Crystal; Space group; Case; Method; Remark; Result; measured
cubic Cd3GeN; Pm-3m, No. 221; lattice parameters set to Mg3GeN values; DFT (r2SCAN); -; D(E) averaged from about 0.2 eV below to about 0.2 eV above E_F 0.376 states/eV per atom; -
trigonal In3Al3P2As4; P3m1, No. 156; -; hybrid DFT (HSE06); -; "theoretical lowest direct bandgap 1.326 eV; hole effective mass (harmonic mean over directions) 0.220 mₑ; VRH shear modulus G 37.37 GPa; VRH-averaged elastic modulus E 95.12 GPa; elastic modulus C11 125.0 GPa; elastic modulus C12 43.96 GPa"; -
Co3Rh; Pm-3m; on the lattice of Ir3Rh; DFT (PBEsol); without LO-TO splitting; highest optical phonon frequency at Γ 117 1/cm; -
Sr2ZnSeO6; Fm-3m; -; DFT (r2SCAN); -; average electron effective mass 0.23 mₑ; -
TlAlS2; I4/mcm; -; DFT (PBEsol); -; formation energy per atom -0.82 eV/atom; -
Mo2RhAl9; P312; -; DFT (PBEsol); without LO-TO splitting; highest optical phonon frequency at Γ 384 1/cm; -
tetragonal MgAl2Se4; P-42m, No. 111; -; r2SCAN+D3(BJ); -; "cell parameter a 5.432 Å; lattice parameter c 5.866 Å; crystallographic density D_x 3.781 g cm⁻³; mean distance to the closest neighbouring atom 2.423 Å; shortest interatomic distance involving Al 2.402 Å"; -
tetragonal CaZrIr; P4/nmm, No. 129; -; HSE03+SOC; -; D(E) averaged from about 0.2 eV below to about 0.2 eV above E_F 0.945 states/eV per atom; -
orthorhombic Mo2CuGa; Pmmm, No. 47; lattice parameters set to V2CuGa values; hybrid DFT (HSE06); -; "D(E) averaged from about 0.2 eV below to about 0.2 eV above E_F 0.356 states/eV per atom; ⟨v_F⟩ 6.701 10⁵ m/s"; -
CaMgPH; R-3m; -; SevenNet-l3i5 (machine-learned potential); -; bulk modulus K 50 GPa; -
orthorhombic In3PAs2; Cmc21, No. 36; -; B3LYP; -; theoretical energy band gap 1.02 eV; In3PAs2 (alloy, F-43m): band gap 0.7 eV (0 K, transmission edge and photoluminescence)
trigonal PtTe2; P-3m1, No. 164; applied [1-100]–[11-20] shear of +1.5%; PET-MAD-S 1.6 (machine-learned potential); -; lowest zone-centre optic mode frequency (negative when imaginary) 102.3 1/cm; -
monoclinic Al2HfN2; C2/m, No. 12; -; r2SCAN+D3(BJ); doubtful: the k-mesh, or the interpolation on it, may be too coarse; largest normal-mode wavenumber at the simulation cell's Brillouin-zone center 641.7 1/cm; -
cubic antiperovskite Sr3PbO; -; -; vdW-DF2; -; lowest zone-centre optic mode frequency (negative when imaginary) 60.33 1/cm; -
triclinic Rb2In2SiGe3O12; P1, No. 1; lattice parameters set to K2In2SiGe3O12 values; HISS+SOC; -; theoretical energy band gap 5.82 eV; -
hexagonal Nb2Ge; P-62m, No. 189; -; PET-OMAD-S (machine-learned potential); -; lowest zone-centre optic mode frequency (negative when imaginary) 28.64 1/cm; -
orthorhombic Rh3Al5; Cmm2, No. 35; lattice parameters set to Ag3Al5 values; hybrid DFT (HSE06); -; D(E) averaged from about 0.2 eV below to about 0.2 eV above E_F 0.369 states/eV per atom; -
ilmenite-type CaSnO3; -; -; HSEsol+SOC; -; theoretical lowest direct bandgap 5.231 eV; -
trigonal GaAl2P2As; P3m1, No. 156; -; ωB97X; -; theoretical energy band gap 6.61 eV; -
orthorhombic Hf2TaSi6; C222, No. 21; -; rMS-RPBEl; -; D(E) averaged from about 0.2 eV below to about 0.2 eV above E_F 0.261 states/eV per atom; -
TiMoPtNi; Pmmm; on the lattice of VMoPtNi; DFT (r2SCAN); -; "mean distance to the closest neighbouring atom 2.608 Å; mean Ti-site bond distance (CN = 12) 2.672 Å"; -
tetragonal PtZn2Cu4; I4/mmm, No. 139; -; DFT (PBEsol); -; "elastic modulus C33 213.3 GPa; elastic modulus C44 87.71 GPa; Poisson's ratio from the Hill-averaged bulk and shear moduli 0.307; polycrystalline longitudinal sound velocity 4.860 km/s; shear sound speed (polycrystalline) 2.564 km/s; θ_D^el 356.3 K"; -
orthorhombic Mo2PtRh; Cmmm, No. 65; -; hybrid DFT (HSE06); -; theoretical energy band gap 0.00 eV; -
hexagonal TiTaInC; P63mc, No. 186; -; WC; -; mean atomic volume 14.9 A^3/atom; -
cubic MgZrPtAg; F-43m, No. 216; -; r2SCAN+SOC; -; formation energy per atom -0.60 eV/atom; -
Sc2Se2Te; Immm; +1% biaxial strain in the (100) plane; DFT (PBEsol); -; "strain energy per atom 1.477 meV per atom; mean in-plane stress (negative in compression) 1.066 GPa"; -
InB3N2Sb2; P-4m2; -; PET-MAD-S 1.6 (machine-learned potential); -; formation energy per atom 0.51 eV/atom; -
ZrAuAl; F-43m; -; LAK; -; formation energy per atom -0.58 eV/atom; -
Ti3VAl2C2; P3m1; -; hybrid DFT (HSE06); -; mean atomic volume 13.1 A^3/atom; -
orthorhombic SrIr2B2; Fddd, No. 70; -; DFT (r2SCAN); -; "total EPC strength λ 0.188; conduction-electron mean free path at 300 K 12.49 nm"; -
orthorhombic Li2SiS3; Imm2, No. 44; -; DFT (r2SCAN); -; "crystallographic density D_x 1.993 g cm⁻³; mean distance to the closest neighbouring atom 2.197 Å; cell parameter a 3.588 Å; cell parameter along the b axis 11.37 Å; lattice parameter c 5.645 Å; mean Si-site bond distance (CN = 4) 2.161 Å"; Li2SiS3 (equilibrium orthorhombic, Cmc21): density 1.97 g/cm³ (calculated from lattice parameters)
rhombohedral K2PbGeBr6; R3, No. 146; -; PBEsol+D3; -; theoretical lowest direct bandgap 2.117 eV; -